DFT results

| formula | symmetry | case | theory | remark | result | experiment |
|---|---|---|---|---|---|---|
| SiSe₂ | P2₁/c | - | r2SCAN meta-GGA | - | V/N 27 Å³/atom | SiSe2 (Ibam): volume = 28.25 Å³/atom (diffraction) |
| Zn2BiI | P4/mmm | - | DFT (PBEsol) | - | lowest optical phonon frequency at Γ (imaginary shown as negative) 22.51 cm⁻¹ | - |
| COS | R3m | P = 4.5 GPa | r2SCAN+rVV10 | - | me* 1.30 m_0 | - |
| Ni₄YB | P6/mmm | P = 10 GPa | r2SCAN meta-GGA | - | lattice parameter a 4.859 angstrom; c lattice constant 6.781 angstrom; density 8.012 g/cm3; average nearest-neighbor distance ⟨dNN⟩ 2.204 angstrom; smallest first-neighbour distance of boron 2.001 angstrom; first-shell B bond distance (max.) 2.001 angstrom | - |
| In3Ga4P6As | R3m | +1% biaxial strain in the (0001) plane | PET-OMAD-S (machine-learned potential) | - | strain-induced change in total energy 1.947 meV atom⁻¹; avg. in-plane stress (+ = tension) 1.385 GPa | - |
| VZrSb | I4/mmm | - | DFT (PBEsol) | - | density of states N(E) averaged over approximately EF ± 0.2 eV 0.634 states/eV per atom; Hill-averaged shear modulus GH 50.55 GPa; Young's modulus (Voigt–Reuss–Hill average) 135.2 GPa; C11 166.1 GPa; C12 119.0 GPa; C13 112.3 GPa | - |
| GaAlCd₂Ti₂Hf₂ | Pmm2 | fixed Hf₂Ti₂In₂AlGa cell | HSE12 | - | density of states N(E) averaged over approximately EF ± 0.4 eV 0.639 states/eV per atom | - |
| V2Co | I4/mcm | - | HSE12+SOC | - | V/N 12 Å³/atom | - |
| Cu2Al2Se2TeS | P1 | - | MGGAC | - | direction-averaged hole mass mh (harmonic mean) 0.648 m_0 | - |
| chalcopyrite GaAgTe₂ | - | - | PET-MAD-S 1.6 (machine-learned potential) | - | V/N 31 Å³/atom | volume = 29.51 Å³/atom (diffraction) |
| MgHg2ZnTe4 | Pmm2 | - | HSE06 hybrid DFT | - | computed band gap 1.1 eV | - |
| Hg₂Cd₃S₄Se | I-4m2 | - | r2SCAN meta-GGA | - | ΔHf -0.6 eV/atom | - |
| Ag₂BaC₂O₆ | P-3 | - | rev-vdW-DF2 | doubtful | direction-averaged hole mass mh (harmonic mean) 2.959 m_0 | - |
| BaSr2Ag3O6 | C2/m | - | DFT-LDA | - | density of states N(E) averaged over approximately EF ± 0.4 eV 0.186 states/eV per atom | - |
| SrGeTe₂ | P4/mmm | - | r2SCAN+SOC | - | computed band gap 0.7 eV | - |
| Pb₂TiCaO₆ | P4mm | fixed BaTiPb₂O₆ cell | r2SCAN meta-GGA | - | direction-averaged hole mass mh (harmonic mean) 0.857 m_0 | - |
| Hg₂Cd₃STe₄ | R3m | - | Stillinger-Weber (force field) | - | C44 17.79 GPa; ν (Hill average) 0.312; polycrystalline longitudinal elastic wave velocity vl 3.293 km s⁻¹; transverse sound velocity vt of the polycrystalline aggregate 1.720 km s⁻¹; Debye temperature (elastic) 180.6 K | - |
| Os₂NpSi₂ | I4/mmm | - | MACE-MPA-0 (machine-learned potential) | - | C44 61.11 GPa; ν (Hill average) 0.315; polycrystalline longitudinal elastic wave velocity vl 4.436 km s⁻¹; transverse sound velocity vt of the polycrystalline aggregate 2.304 km s⁻¹; Debye temperature (elastic) 298.6 K | - |
| Ca4CdPb2 | R-3m | - | DFT (PBEsol) | - | density 5.232 g/cm3; average nearest-neighbor distance ⟨dNN⟩ 3.261 angstrom; lattice parameter a 5.369 angstrom; c lattice constant 26.21 angstrom; average distance from the Cd site to its 8 nearest neighbors 3.288 angstrom | - |
| TaScO₄ | Cmmm | - | SevenNet-0 (machine-learned potential) | - | bulk modulus 178 GPa | - |
| GaCuCl₄ | P-1 | - | HSE06+D3(BJ) | - | computed band gap 3.6 eV | - |
| Ga₂CuNi₃Hf₂ | P3m1 | under uniaxial strain of +0.75% in the [0001] direction | r2SCAN meta-GGA | - | V/N 14 Å³/atom | - |
| AlRe₈Ti₃ | P3m1 | - | vdW-DF3-opt1 | - | density of states N(E) averaged over approximately EF ± 0.4 eV 0.822 states/eV per atom | - |
| V₃B₂ | P4/mbm | (001) in-plane biaxial strain of -0.8% | SCAN | - | density of states N(E) averaged over approximately EF ± 0.2 eV 0.323 states/eV per atom | - |